With SevenNet-l3i5 (machine-learned potential), we obtain for Ga4P3N (Cm) (+2.4% biaxial strain in the (010) plane) a volume of 19.0 Å³ per atom. With PET-OMAD-S (machine-learned potential), we obtain for BaSrHfNbO6 (F-43m) a volume of 13.7 Å³ per atom. In experiments on unstrained La3ReO8 (P21/m), the volume is 13.90 Å³/atom (diffraction). With DFT-PBEsol, we obtain for La3ReO8 (Cmcm) (-0.5% uniaxial strain along [100]) a volume of 13.7 Å³ per atom. With PBE+U, we obtain for Y2MnO4 (Cmce) a volume of 13.8 Å³ per atom. Calculations on HfTi3Al2C2 (P3m1) with MACE-MPA-0 (machine-learned potential) yield a volume of 14.6 Å³ per atom. With PET-OMat-S (machine-learned potential), we obtain for TaVCo2 (P4/mmm) a volume of 13.1 Å³ per atom. Calculations on Fe8CuNi3 (P-3m1) with MACE-MPA-0 (machine-learned potential) yield a volume of 11.8 Å³ per atom. Calculations on In2CO (R-3m) (-1.6% uniaxial strain along [0001]) with SevenNet-l3i5 (machine-learned potential) yield a volume of 13.9 Å³ per atom.